Calculated properties

| Compound | Space group | System | experiment | Theory | Remark | Result |
|---|---|---|---|---|---|---|
| Y₂Sc₄InN₇ | R3m, no. 160 | under biaxial strain of +1% in the (11-20) plane | - | GGA-PBE | - | hole effective mass mh* harmonically averaged over directions 0.418 m_e; E_strain 3.003 meV/atom; average in-plane stress (σxx + σyy)/2 (tensile > 0) 3.825 GPa |
| Ba₃HfZr₂O₉ | Cmmm, no. 65 | +3% (001) biaxial strain, out-of-plane dimension fixed | - | GGA-PBEsol | - | E_strain 29.75 meV/atom; average in-plane stress (σxx + σyy)/2 (tensile > 0) 10.35 GPa |
| Pb2ScTaO6 | Amm2 | - | Pb2ScTaO6 (perovskite): refractive index 2.489 (single crystal, at 590 nm, prism critical angle) | GGA-PBEsol | - | lowest ω_opt(Γ) (< 0 if imaginary) 44.36 cm⁻¹; average high-frequency dielectric constant 6.248; direction-averaged n(0) 2.500 |
| hexagonal MoP | - | - | highest zone-centre phonon 409 cm⁻¹ (single crystal, Raman at room temperature) | CHGNet 0.3.0 (machine-learned potential) | without LO-TO splitting | highest-frequency Γ mode without LO–TO splitting 271 cm⁻¹ |
| SrPbTi₂O₆ | Amm2, no. 38 | under biaxial strain of -1% in the (001) plane | - | SevenNet-l3i5+D3(BJ) (machine-learned potential) | - | E_strain 1.973 meV/atom; average in-plane stress (σxx + σyy)/2 (tensile > 0) -2.399 GPa |
| PbSnO₂ | P4mm, no. 99 | +3.6% (001) biaxial strain, out-of-plane dimension fixed | - | r2SCAN+rVV10 | - | E_strain 24.78 meV/atom; average in-plane stress (σxx + σyy)/2 (tensile > 0) 5.738 GPa |
| CaSrHfSnO₆ | Pmmm, no. 47 | - | - | GGA-PBE | - | mean atomic volume 13.9 Å³/atom |
| wurtzite AlN | P6₃mc, no. 186 | +1.5% axial strain in the [11-20] direction | AlN (F-43m): highest zone-centre phonon 646 cm⁻¹ (film, infrared spectroscopic ellipsometry) | GGA-PBEsol | without LO-TO splitting | highest-frequency Γ mode without LO–TO splitting 711 cm⁻¹ |
| ScBiAl₂O₆ | P4/mmm, no. 123 | - | - | LDA | - | arithmetic mean of the Voigt and Reuss shear moduli 133.9 GPa; Young's modulus E in the Hill approximation 334.7 GPa; C11 394.0 GPa; C12 147.4 GPa; C13 132.3 GPa |
| WMoS4 | P-6m2 | +2.4% biaxial strain in the (0001) plane, other dimensions held | - | LDA (VWN) | - | hole effective mass mh* harmonically averaged over directions 0.606 m_e |
| FePt₂Ni | Pmmm, no. 47 | - | - | GGA-PBEsol | - | mean atomic volume 13.1 Å³/atom |
| zinc-blende CdS | F-43m, no. 216 | +1.5% axial strain in the [001] direction | - | PBEsol+D3(BJ) | - | E_strain 0.445 meV/atom; σ (uniaxial, tension positive) 0.412 GPa |